Calculated properties

Ca₃MgO₄ (P4/mmm) / LDA / bulk modulus: 128 GPa
L10 NiFe (P4/mmm), -1.5% uniaxial strain along [001] / GGA-PBE / net spin moment: 1.64 μB/atom [expt.: unstrained NiFe (alloy, Fm-3m): saturation moment per atom = 1.64 μB (magnetic induction)]
B₆N₅As (R32) / rev-vdW-DF2 / theoretical energy gap: 1.49 eV
Zn₂Sb (P4/nmm) / GGA-PBEsol / average DOS within approximately ±0.2 eV of the Fermi level: 0.447 states/eV per atom
TiSiO₄ (titanium orthosilicate) (Fmmm) / PBE+U / theoretical direct gap Eg,dir: 3.668 eV
PtNi₆ (C2/m), no spin / GGA-PBE / mean atomic volume: 11.7 Å3/atom
GeSi2N4 (R3m), at 16 GPa / GGA-PBEsol / CBM effective mass: 0.36 mₑ
IrSn₄ (Ccce) / GGA-PBE / formation energy: -0.19 eV per atom
Zn₂SnSiO₆ (R3), +1.2% biaxial strain in the (0001) plane / r²SCAN / theoretical energy gap: 2.93 eV
VWS₂Se₂, free-standing 2D crystal, on the lattice of NbWS2Se2 / LDA / theoretical energy gap: 0.00 eV
Nb3Zn (Pmm2) / MACE-MPA-0 (machine-learned potential) / mean atomic volume: 17.4 Å3/atom
PbZrO3 (I4/m) / SCAN (remark: doubtful: it includes the strain energy of another functional's geometry) / formation energy: -2.72 eV per atom
D019 Ti3Ga (P63/mmc), -0.75% uniaxial strain along [11-20] / r2SCAN+rVV10 / mean atomic volume: 16.0 Å3/atom [expt.: unstrained Ti3Ga (P63/mmc): volume = 16.54 Å³/atom (diffraction)]
HfTiGe₂ (Pmma), -3.6% uniaxial strain along [001] / GGA-PBEsol / lattice parameter a: 7.659 Å / lattice constant b: 3.810 Å / unit-cell edge length c: 4.556 Å / volumetric mass density: 9.283 g/cm3 / average nearest-neighbor distance ⟨dNN⟩: 2.701 Å / min. Ti–1NN distance: 2.701 Å
In₄Ga₂P₅As (Pm), -2% biaxial strain in the (100) plane / GGA-PBE / lattice parameter a: 5.961 Å / lattice constant b: 4.042 Å / unit-cell edge length c: 12.17 Å / volumetric mass density: 4.693 g/cm3 / average nearest-neighbor distance ⟨dNN⟩: 2.465 Å / min. In–1NN distance: 2.538 Å
SnSi₅C₆ (C2), at 20 GPa / GLLB-SC / hole conductivity effective mass (directional harmonic mean): 0.619 mₑ
tellurium-I, -4.5% uniaxial strain along [1-100] / PBE+D3(BJ) (remark: without LO-TO splitting) / highest optical phonon frequency at Γ: 127 cm-1 [expt.: unstrained Te (P3221): highest zone-centre phonon = 141 cm⁻¹ (Raman at room temperature)]
Zn₃GeO₄ (Cm), on the lattice of Sn3GeO4 / LDA (remark: doubtful) / average DOS within approximately ±0.2 eV of the Fermi level: 0.082 states/eV per atom
alpha-ThSi2-type lanthanum disilicide / r²SCAN / mean atomic volume: 21.8 Å3/atom
SnSiO₄ (P4̄2₁m) / rigid-ion Morse (force field) / mean atomic volume: 10.1 Å3/atom
SnVGe₂ (P4̄m2) / MACE-MPA-0 (machine-learned potential) (remark: without LO-TO splitting) / highest optical phonon frequency at Γ: 259 cm-1
InGa₂Al₂N₅ (R3m), -1.5% uniaxial strain along [1-100] / GGA-PBEsol / CBM effective mass: 0.19 mₑ
PdNiTe4 (P2/m), -3% biaxial strain in the (001) plane / vdW-DF-C09 / theoretical energy gap: 0.00 eV
VNi₃GeSi₃ (Pm) / GGA-PBE / mean atomic volume: 12.9 Å3/atom
NaLaZr₂O₆ (Amm2) / GGA-PBE (remark: doubtful) / CBM effective mass: 0.80 mₑ
Cr₂VAs₂I₂ (C2/m), +2.4% uniaxial strain along [001] / GGA-PBEsol / lattice parameter a: 13.45 Å / lattice constant b: 3.780 Å / unit-cell edge length c: 6.941 Å / volumetric mass density: 5.834 g/cm3 / average nearest-neighbor distance ⟨dNN⟩: 2.548 Å / min. As–1NN distance: 2.441 Å
Pb₂ZrTiO₆ (lead zirconate titanate 50/50) (Pmm2) / PBE+U / mean atomic volume: 14.4 Å3/atom
CsTlNb₂O₇ (P4/mmm), at 8 GPa / GGA-PBEsol / ΔV/V: -8.303 %
Mn₂ZrTiO₆ (R3), +3.6% biaxial strain in the (0001) plane, other dimensions held / mBJ (remark: not the ground state) / maximum local spin moment: 4.613 μ_B
t-zirconium oxide / GGA-PBE / bulk modulus: 165 GPa [expt.: ZrO2 (ZrO2 type, 7-coordinated, P21/c): bulk modulus = 210 GPa]
FePtNi2 (Pmma) / RPBE / net spin moment: 1.20 μB/atom
SrZrO₂ (R3m) / vdW-DF-C09 / mean atomic volume: 18.6 Å3/atom